First-principles data

hybrid DFT (HSE06) predicts that Ag2CdHg3Al2S8 (C2) has a density of 5.391 g/cm³, a mean distance to the nearest neighbour of 2.380 Å, a lattice constant a of 7.984 Å, a lattice constant b of 12.14 Å, a lattice constant c of 7.881 Å and a β of the conventional cell of 89.94 °. DFT-PBEsol predicts that Mn₃Ir₃Co₃Pb₂Si (Imm2, orthorhombic) has a density of 13.43 g/cm³, a mean distance to the nearest neighbour of 2.519 Å, a lattice constant a of 4.229 Å, a lattice constant b of 12.76 Å, a lattice constant c of 6.240 Å and a mean distance from Pb to its 8 nearest neighbours of 2.720 Å. DFT (r2SCAN) predicts that LiScRu₂O₆ (Pmc2₁, orthorhombic) has a density of 5.803 g/cm³, a mean distance to the nearest neighbour of 1.972 Å, a lattice constant a of 7.417 Å, a lattice constant b of 5.053 Å, a lattice constant c of 5.345 Å and a mean distance from Ru to its 6 nearest neighbours of 1.992 Å. DFT-PBEsol gives BeZnSi₂As₄ (I4̄, tetragonal) a density of 4.447 g/cm³, a mean distance to the nearest neighbour of 2.310 Å, a lattice constant a of 5.452 Å, a lattice constant c of 10.81 Å and a mean distance from Si to its 4 nearest neighbours of 2.371 Å. DFT (r2SCAN) predicts that La₂Co₂PbGe₃Si₂ (C2, monoclinic) has a density of 7.574 g/cm³, a mean distance to the nearest neighbour of 2.469 Å, a lattice constant a of 6.226 Å, a lattice constant b of 9.898 Å, a lattice constant c of 6.243 Å and a β of the conventional cell of 92.06 °. DFT-PBEsol gives Au3Ge (P63/mmc) a density of 15.92 g/cm³, a mean distance to the nearest neighbour of 2.843 Å, a lattice constant a of 5.689 Å, a lattice constant c of 4.939 Å and a mean distance from Au to its 12 nearest neighbours of 2.905 Å. r2SCAN+D3(BJ) predicts that Hf₂PtS₂Te₃Se (Cm, monoclinic) has a density of 7.434 g/cm³, a mean distance to the nearest neighbour of 2.576 Å, a lattice constant a of 14.46 Å, a lattice constant b of 3.778 Å, a lattice constant c of 9.480 Å and a β of the conventional cell of 111.6 °. DFT (r2SCAN) predicts that CoPd₂PtNi₈B₄ (Cm, monoclinic) has a density of 10.09 g/cm³, a mean distance to the nearest neighbour of 2.066 Å, a lattice constant a of 5.853 Å, a lattice constant b of 13.36 Å, a lattice constant c of 4.375 Å and a β of the conventional cell of 109.4 °. DFT (r2SCAN) gives Ta₃Ti₂WRu₆ (Imm2, orthorhombic) a density of 13.04 g/cm³, a mean distance to the nearest neighbour of 2.633 Å, a lattice constant a of 4.289 Å, a lattice constant b of 6.642 Å, a lattice constant c of 12.77 Å and a mean distance from Ta to its 8 nearest neighbours of 2.699 Å. DFT (r2SCAN) predicts that Be4Si3GeP2Sb2As4 (P1) has a density of 4.168 g/cm³, a mean distance to the nearest neighbour of 2.263 Å, a lattice constant a of 6.603 Å, a lattice constant b of 6.634 Å, a lattice constant c of 7.673 Å and a mean distance from Ge to its 4 nearest neighbours of 2.473 Å. DFT-PBEsol gives Sr₄Te₃S (Pm3̄m, cubic) a density of 4.668 g/cm³, a mean distance to the nearest neighbour of 3.241 Å, a lattice constant a of 6.481 Å, a mean distance from Te to its 6 nearest neighbours of 3.241 Å and a mean distance from S to its 6 nearest neighbours of 3.241 Å. DFT-PBEsol predicts that Li₂TlAsSe₄ (I4̄2m, tetragonal) has a density of 5.203 g/cm³, a mean distance to the nearest neighbour of 2.518 Å, a lattice constant a of 6.919 Å, a lattice constant c of 8.120 Å and a mean distance from Se to its nearest neighbour of 2.348 Å. DFT (r2SCAN) gives Au₄Ag₂Li₂Cd (C2/m, monoclinic) a density of 12.30 g/cm³, a mean distance to the nearest neighbour of 2.804 Å, a lattice constant a of 12.34 Å, a lattice constant b of 4.064 Å, a lattice constant c of 6.440 Å and a β of the conventional cell of 109.2 °. hybrid DFT (HSE06) gives Zn2Cd2STe3 (Cmm2) a density of 5.425 g/cm³, a mean distance to the nearest neighbour of 2.559 Å, a lattice constant a of 8.664 Å, a lattice constant b of 8.744 Å, a lattice constant c of 6.225 Å and a mean distance from Cd to its 4 nearest neighbours of 2.756 Å. hybrid DFT (HSE06) predicts that Ti₂RuPtBi₂ (I4̄2d, tetragonal) has a density of 11.04 g/cm³, a mean distance to the nearest neighbour of 2.685 Å, a lattice constant a of 6.253 Å, a lattice constant c of 12.46 Å and a mean distance from Pt to its 8 nearest neighbours of 2.731 Å. r2SCAN+D3(BJ) predicts that SbAsSe₄ (Cm, monoclinic) has a density of 5.406 g/cm³, a mean distance to the nearest neighbour of 2.451 Å, a lattice constant a of 15.96 Å, a lattice constant b of 3.953 Å, a lattice constant c of 12.05 Å and a β of the conventional cell of 124.1 °. hybrid DFT (HSE06) gives Zn₅Cd₃S₂Se₄Te₂ (Cm, monoclinic) a density of 5.221 g/cm³, a mean distance to the nearest neighbour of 2.483 Å, a lattice constant a of 14.49 Å, a lattice constant b of 8.343 Å, a lattice constant c of 8.341 Å and a β of the conventional cell of 124.9 °. DFT (r2SCAN) predicts that Ca₃AuIn₃SiGe (P6̄, hexagonal) has a density of 6.028 g/cm³, a mean distance to the nearest neighbour of 2.896 Å, a lattice constant a of 7.346 Å, a lattice constant c of 4.494 Å, a mean distance from Ge to its 9 nearest neighbours of 3.039 Å and a mean distance from Si to its 9 nearest neighbours of 3.027 Å. As measured, Mo2As3 (C2/m) has b = 3.235, c = 9.643 Å (quoted from ICSD 43184, on the paper's own axes). DFT (r2SCAN) predicts that Mo2As3 (C2/m) has a density of 7.935 g/cm³, a mean distance to the nearest neighbour of 2.509 Å, a lattice constant a of 13.41 Å, a lattice constant b of 3.275 Å, a lattice constant c of 9.665 Å and a β of the conventional cell of 124.7 °.